Simulation summary

| formula | symmetry | system | theory | remark | electron effective mass [m_e] | observed |
|---|---|---|---|---|---|---|
| YLaAl2O6 | P-3m1 | - | revPBE | - | 0.41 | - |
| ordered WSe1.5Te0.5 | P3m1 | at 4 gigapascals | mBJ | - | 0.46 | - |
| 2H-ZnS | - | uniaxial ε_[1-100] = +3%, ε⊥ = 0 | PBE | - | 0.17 | unstrained ZnS (P63mc): electron mass = 0.28 m_e (experimental value quoted from Madelung's 1992 compilation) |
| InGaAl2N4 | P-42m | - | GLLB-SC | - | 0.23 | - |
| YAlO3 | R-3c | - | r2SCAN | - | 1.05 | - |
| CoRh2O4 | Fd-3m | - | PBEsol | doubtful: the gap is so narrow that the bands may be inverted | 0.37 | - |
| Sc2Ge2Te5 | P-3m1 | - | rev-vdW-DF2 | - | 0.50 | - |
| CuInS2 | P63/mmc | - | r²SCAN+D4 | - | 0.33 | CuInS2 (I-42d): electron mass = 0.16 m_e |
| CsLuTi2O6 | Amm2 | at 4.5 GPa | PBEsol | - | 1.55 | - |
| ordered LiTa0.5Nb0.5O3 | C2 | +2% biaxial strain in (100), no Poisson relaxation | SCAN | doubtful | 3.56 | - |
| NaHZnP2O7 | P-1 | -3% axial strain in the [100] direction | PBE | - | 0.48 | - |
| GeBi2Te4 | - | nanosheet | PW91 | - | 0.11 | - |
| GaB4N5 | R3m | +1% (10-10) biaxial strain | GFN1-xTB (tight binding) | doubtful | 2.46 | - |
| GeSi7 | R3m | +3% uniaxial strain along [0001] | LAK | - | 0.30 | - |
| Li4TiCO6 | C2 | -1% (001) biaxial strain | r2SCAN | doubtful | 7.18 | - |
| GaAl4BN6 | Cm | at 3 GPa | GLLB-SC | - | 0.35 | - |